Calculated properties

InP, -1% biaxial strain in the (001) plane by PBE → computed band-gap energy 0.46 eV; vs lab value: unstrained InP (sphalerite, F-43m): band gap = 1.35 eV (at Γ)
Sc3GaN4 (Pmmm) by r2SCAN+rVV10 → computed band-gap energy 0.87 eV
CoPd2Fe (P4/mmm, #123) by LDA → computed band-gap energy 0.00 eV
TiCrS2 (P-3m1, #164) by BLYP → computed band-gap energy 0.00 eV
InGa3Al2Sb6 (Cm, #8) by WC (remark: doubtful: the gap is so narrow that the bands may be crossed or inverted) → computed band-gap energy 0.07 eV
rutile (TiO2) by GW (G0W0@LDA) → computed band-gap energy 3.19 eV; vs lab value: band gap = 3.0 eV (rutile, bulk)
InGaO3 (R3c, #161), -3% biaxial strain in the (11-20) plane by HSE06@PBE → computed band-gap energy 3.16 eV; vs lab value: unstrained InGaO3 (β-Ga2O3 type, C2/m): band gap = 3.3 eV (approximate)
Ba2CuTe3 (P-6, #174), at 6 GPa by PBE+D3(BJ) → computed band-gap energy 0.00 eV
Si2GeO6 (C222, #21) by PW91 → computed band-gap energy 4.69 eV
cubic perovskite YAlO3, at 15 GPa by rSCAN → computed band-gap energy 3.48 eV
zinc blende AlP (F-43m, #216), +1.5% uniaxial strain along [001] by PBE → computed band-gap energy 1.58 eV; vs lab value: unstrained AlP (sphalerite, F-43m): band gap = 2.5 eV (298 K)
InGa3N4 (Pm), +2% uniaxial strain along [010], other dimensions held by HSE06@PBE → computed band-gap energy 1.88 eV; vs lab value: InGa3N4 (alloy, P63mc): band gap = 2.55 eV (film, 105 nm, 295 K, optical transmission)
SnSSe (P-3m1) by HSE06 → computed band-gap energy 1.30 eV; vs lab value: SnSSe (alloy, P-3m1): band gap = 1.59 eV (nanostructure, diffuse reflectance)
Ga2Al2P3As (Pm, #6) by PBEsol → computed band-gap energy 1.16 eV
ZrS2, ultrathin sheet by HSE06 → computed band-gap energy 2.02 eV
wurtzite GaN (P63mc), +1.5% biaxial strain in the (0001) plane by HSE06@PBE → computed band-gap energy 2.72 eV; vs lab value: unstrained GaN (2H, P63mc): band gap = 3.39 eV (direct)